Simulation summary

According to PET-MAD-S 1.6 (machine-learned potential), Al$_5$P$_3$As$_2$ (C2, monoclinic) has an enthalpy of formation of -0.68 eV per atom.
According to WC, Nb2WRh3Al6 (Cmmm) (remark: doubtful: it includes the strain energy of another functional's geometry) has an enthalpy of formation of -0.60 eV per atom.
At the r2SCAN level, the neutral point defect Ga$_\text{i}$ in CaTi$_2$Ga$_4$ (I4/mmm, tetragonal) (28 atoms per supercell) shows a largest host-atom relaxation distance of 0.927 Å.
At the LDA level, the neutral point defect Va$_\text{Zr}$ in Zr$_2$NiAl$_8$ (P4/mmm, tetragonal) (relative to the pure elements, supercell of 33 atoms) (remark: doubtful: it includes the strain energy of another functional's geometry) shows a defect formation energy of 2.14 eV.
At the r2SCAN level, the point defect Ge$_\text{Au}$ in face-centered cubic Au (on 1 of 27 sublattice sites) (remark: doubtful) shows a DOS near E$_F$ (about ±0.4 eV) of 0.260 states/eV per atom.
At the HISS level, the (11$\bar{2}$0) facet of InAlO$_3$ (R3c, rhombohedral) (10.3 Å thick film) (remark: doubtful: it includes the strain energy of another functional's geometry) shows a surface formation energy of 1.55 J m⁻².
At the MVS level, the (11-20) surface of Al2C (P-3m1) (4.6 Å film) shows a DOS near E$_F$ (about ±0.2 eV) of 0.327 states/eV per atom.
At the HSE06 level, the (110) facet of ScV$_2$ (I4/mmm, tetragonal) (4.5 Å thick film) (remark: doubtful: it includes the strain energy of another functional's geometry) shows a surface formation energy of 1.93 J m⁻².
According to HSE06, a thin (010)-oriented layer of Au$_4$AgSn (around 13 Å in thickness, indices relative to the ordered structure's axes, outermost Au exchanged for Pd) has a workfunction of 4.42 eV.
According to r2SCAN, neutral Rb on the K site in AuKRbSb (Ama2) (32-atom simulation cell) has an average outward breathing displacement of the defect's nearest neighbours of 0.018 Å and a largest host-atom relaxation distance of 0.137 Å.
At the r2SCAN level, La$_2$SeS$_3$ (Pc, monoclinic) shows an electron effective mass of 0.42 m_0.
At the LDA level, Ir$_7$Si (Fm$\bar{3}$m, cubic) shows a DOS near E$_F$ (about ±0.4 eV) of 0.830 states/eV per atom.
According to r2SCAN, the point defect H$_\text{N}$ (site 2 of 3) in TiNb$_2$N$_3$ (P$\bar{6}$m2, hexagonal) (H doping level: 16.7%) has an a-axis length of 2.981 Å, a lattice constant c of 15.93 Å, a ⟨d$_{NN}$⟩ (dopant site, 6-fold coordination) of 2.125 Å and a ΔV/V (per-atom volumes) of -0.806 %.
According to r²SCAN+D3(BJ), Sb$_3$Se$_2$ (R$\bar{3}$m, rhombohedral) has an a-axis length of 4.076 Å and a lattice constant c of 28.89 Å.
At the r²SCAN+SOC level, the (110) facet of Y$_2$IrIn (P4/mmm, tetragonal) (7.3 Å thick film) shows a workfunction of 3.59 eV.
Experimentally, EuRhAl4Si2 (P4/mmm) has a = 4.176, c = 8.289 Å (295 K, diffraction). At the PBEsol level, EuRhAl$_4$Si$_2$ (P4/mmm, tetragonal) shows an a-axis length of 4.143 Å and a lattice constant c of 8.198 Å.